First-principles data

LDA gives Pb7Bi4Se13 (space group C2/m) ([100] axis strained uniaxially by +1%) a calculated smallest direct gap of 0.356 eV. In experiments on unstrained Pb7Bi4Se13 (C2/m), the band gap is 0.23 eV (diffuse reflectance).
HSE06@PBE gives YInN2 (space group P4/nmm) (ε_biax = -0.75% in the (001) plane) a calculated smallest direct gap of 1.809 eV.
PBE0@PBE predicts that wurtzite tin carbide has a calculated smallest direct gap of 2.154 eV.
PBE+D3(BJ) predicts that ordered Mg0.5Zn0.5O (space group R-3m) has a calculated smallest direct gap of 3.007 eV. When Mg0.5Zn0.5O (alloy, P63mc) is measured, the band gap is 4.5 eV (film).
PBE gives LiHF2 (lithium bifluoride) (space group R-3m) a calculated smallest direct gap of 8.253 eV.
HSE06@PBE gives InGa5N6 (space group R3) (ε_biax = +0.8% in the (11-20) plane) a calculated smallest direct gap of 2.204 eV.
HSE06@PBE predicts that Ga2BAs3 (space group Imm2) (-2% biaxial strain in the (010) plane) has a calculated smallest direct gap of 1.407 eV.
HSE06+D3(BJ) gives MgSn5O6 (space group Cm) ([010] axis strained uniaxially by +0.8%) a calculated smallest direct gap of 2.401 eV.
HSE06@PBE gives ordered ZnS0.5Se0.5 (space group P3m1) a calculated smallest direct gap of 2.511 eV.
AM05 gives cubic rubidium cadmium fluoride (space group Pm-3m) (at the lattice parameters of CsCdF3) a calculated smallest direct gap of 4.486 eV.
LDA predicts that ordered Mg0.25Zn0.75O (space group I-42m) (ε_biax = -0.75% in the (100) plane) has a calculated smallest direct gap of 1.107 eV. As measured, Mg0.25Zn0.75O (alloy, P63mc) has a band gap of 3.83 eV (film, optical absorption).
MS2 gives ordered ZnS0.75Se0.25 (space group R3m) a calculated smallest direct gap of 1.795 eV.